ordered InP0.5Sb0.5 (P-4m2), P-4m2-type order, 33% pairs of dissimilar atoms by GGA-PBE -> calculated band gap 0.00 eV
Na2ScBiSb (P4/nmm), at a pressure of 1 GPa by GGA-PBEsol -> calculated band gap 0.00 eV
Pb3Zr2TiO9 (Amm2), biaxial ε∥ = -1.5%, (100) plane by r²SCAN+rVV10 -> V/N 13.5 A^3/atom
ordered Ga0.5Al0.5P (R3m), biaxial ε∥ = +4.5%, (0001) plane by PW91 -> strain energy per atom 44.54 meV per atom, average of the two in-plane principal stresses (tension taken as positive) 7.027 GPa
InGa5N6 (R3) by SevenNet-0 (machine-learned potential) -> ΔEf -0.39 eV/atom
PdCuPtSn (F-43m) by SevenNet-l3i5 (machine-learned potential) -> lowest Γ-point phonon frequency excluding acoustic modes (imaginary reported as negative) 94.18 cm-1
CdZnIn4O8 (F-43m) by GGA-PBEsol -> compression modulus 145 GPa
WMoRu2Co4 (Amm2), +2% biaxial strain in the (001) plane by GGA-PBEsol -> electronic density of states near the Fermi level (within about 0.2 eV) 0.865 states/eV per atom, strain energy per atom 17.65 meV per atom, average of the two in-plane principal stresses (tension taken as positive) 11.45 GPa
Hf3TiS8 (P-3m1) by LDA (VWN) (remark: doubtful) -> electron band mass 1.09 m0
WCo4Ni3 (P-4m2) by PET-OMat-S (machine-learned potential) -> elastic constant C44 142.3 GPa, Poisson's ratio (Voigt–Reuss–Hill average) 0.290, longitudinal acoustic velocity (polycrystalline average) 5.601 km s⁻¹, polycrystalline shear wave velocity 3.044 km s⁻¹, Debye characteristic temperature from elastic data 449.8 K
Cd2Mn2SeTe3 (P3m1), +1.5% axial strain along [1-100] at fixed cross-section by GGA-PBE -> magnetic moment 1.22 μB per atom
ordered PtGe0.25Si0.75 (Cmc2_1) by GGA-PBEsol -> V/N 15.3 A^3/atom
Fe2CoNi2 (I4mm) by PET-OMat-S (machine-learned potential) -> ΔEf -0.03 eV/atom
AlBP2 (P3m1) by r²SCAN -> lowest Γ-point phonon frequency excluding acoustic modes (imaginary reported as negative) 138.7 cm-1
CsGdCdTe3 (Cmcm) by PBE+U -> a 4.584 angstrom, b lattice parameter 17.36 angstrom, c-axis length 11.98 angstrom; vs measured: a = 4.512, b = 16.783, c = 11.818 Å (293 K, diffraction, on the paper's own axes)
AgBSe2 (Cm), at 5 GPa by GGA-PBEsol -> electronic density of states near the Fermi level (within about 0.2 eV) 0.353 states/eV per atom, average vF 4.060 10⁵ m/s